DFT results

Within r2SCAN+rVV10, cesium trifluorostannate (CsSnF3) (Cmcm, orthorhombic) is found to have a rigidity modulus of 7 GPa and a Young's modulus of 20 GPa.

strontium lutetium oxide (SrLu2O4) (Cmcm, orthorhombic) was studied in HSE06, where its magnetic moment per atom equals 0.00 μB per atom.

CrVO4-type vanadium(III) orthophosphate (Cmcm, orthorhombic) was studied in r2SCAN+rVV10, where its E_form equals -2.60 eV/atom.

Within PBE, TiVSn (P-3m1, trigonal) is found to have a site magnetic moment (max.) of 1.67 Bohr magnetons, a μ_0M of 0.00 T, a magnitude of the spin polarization at the Fermi level of 0.0 % and an energy advantage of parallel spin alignment over the best alternative arrangement of -58 meV per magnetic atom.

TiSnSb (Fddd) was studied in r2SCAN, where its ρ equals 7.28 g/cm3, its decomposition energy (negative if stable) equals 88 meV/atom, its energy of cohesion equals 3.79 eV/atom and its DOS(E_F) equals 0.53 per eV per atom.

CsPb3O6 (C2/m) (no spin) was studied in r2SCAN, where its ρ equals 6.73 g/cm3, its energy of cohesion equals 3.66 eV/atom and its DOS(E_F) equals 0.14 per eV per atom.

Ba(OH)2·H2O (Pm, monoclinic) was studied in HSE06, where its calculated direct gap E_g^dir equals 6.44 eV.

Within r2SCAN, CuMnTe2 (I-42d, tetragonal) is found to have a V/N of 27.7 Å3/atom.

Within r2SCAN+rVV10, mercury oxide (HgO) (P42/ncm, tetragonal) is found to have a ρ of 10.06 g/cm3 and an energy of cohesion of 2.19 eV/atom. When HgO (Pnma) is measured, the cohesive energy is 401.32 kJ/mol (298 K). When HgO (montroydite, Pnma) is measured, the density is 11.1 g/cm³.

Within r2SCAN, LiCaNiF6 (C2/c, monoclinic) is found to have a ρ of 3.41 g/cm3, a decomposition energy (negative if stable) of 10 meV/atom and an energy of cohesion of 4.51 eV/atom.

Within r2SCAN, La2YMn3P3O3 (Pmmn, orthorhombic) is found to have a magnetic moment per atom of 0.00 μB per atom.

Cu4VPCl6 (F-43m) was studied in r2SCAN+U, where its ρ equals 3.26 g/cm3, its decomposition energy (negative if stable) equals 104 meV/atom and its DOS(E_F) equals 0.25 per eV per atom.

vacancy-ordered double perovskite rubidium hexaiodostannate(IV) (P4/mnc, tetragonal) was studied in HSE06, where its calculated band-gap energy equals 1.38 eV.

Within r2SCAN+D4, SbAsO3 (P21/c) is found to have a V/N of 17.1 Å3/atom. Experimentally, it has a volume of 16.33 Å³/atom (diffraction).

Within r2SCAN, Suzuki-type Na6MgCl8 is found to have a ρ of 2.13 g/cm3, a decomposition energy (negative if stable) of -5 meV/atom and an energy of cohesion of 3.35 eV/atom.

Within PBE, α-NaMnO2 (C2/m) is found to have a site magnetic moment (max.) of 3.07 Bohr magnetons, a μ_0M of 0.00 T, a magnitude of the spin polarization at the Fermi level of 0.0 % and an energy advantage of parallel spin alignment over the best alternative arrangement of -143 meV per magnetic atom. Measurements on it find an ordered moment of 2.92 μB (for Mn, neutron powder diffraction).